Task: estimate the HSE03 result for Pb3Se2Te (Immm).
Answer: calculated smallest valence-to-conduction band gap at the same k-point 0.747 eV

Task: estimate the DFT (PBE) result for a (0001)-oriented surface of Ni3Sn-type Mg₃Cd (12.7 Å thick layer).
Answer: electronic DOS in a window of about ±0.2 eV centered on the Fermi energy 0.421 states/eV per atom

Q: What does DFT (PBEsol) give for a (010)-oriented surface of ferroelectric orthorhombic hafnia (10.1 Å thick layer) (remark: doubtful: it includes the strain energy of another functional's geometry)?
A: The surface energy γ is 1.9 J/m2.

Task: estimate the DFT (PBEsol) result for a (112̄0)-oriented surface of lithium osmate (LiOsO₃) (R3̄c) (7.6 Å thick layer).
Answer: surface energy γ 1.4 J/m2

Q: What does HSE06+D3(BJ) give for 4H-tin disulfide?
A: The calculated smallest valence-to-conduction band gap at the same k-point is 2.246 eV.
Experiment gives SnS2 (P-3m1) a smallest direct gap of 2.88 eV (optical measurement).

Task: estimate the LDA (VWN) result for a freestanding sheet of HfSSe (P3̄m1) (number of layers: 4).
Answer: calculated VBM–CBM gap 0.5 eV

Task: estimate the DFT-LDA result for an Al-on-In substitution (Al_In) in Zr₂InC MAX phase (doped with 12.5% aluminum).
Answer: electronic DOS in a window of about ±0.4 eV centered on the Fermi energy 0.341 states/eV per atom

Q: What does EAM (force field) give for Fe₂CoNi (Cmcm) (remark: doubtful: it relaxed to a cell whose proportions differ from the given one's by over 8%)?
A: The average volume per atom is 11 A^3/atom.